With SCAN, we obtain for barium iron niobate (Ba2FeNbO6) [P4/mmm, no. 123] (started as Amm2) (remark: doubtful: it includes the strain energy of another functional's geometry) a relative total energy (P4/mmm phase taken as zero) of -0.01 meV atom⁻¹.
With PBEsol, we obtain for γ-Si3N4 [Fd-3m] a volume per atom of 8.3 Å^3/atom. As measured, Si3N4 (P63/m) has a volume of 10.42 Å³/atom (diffraction).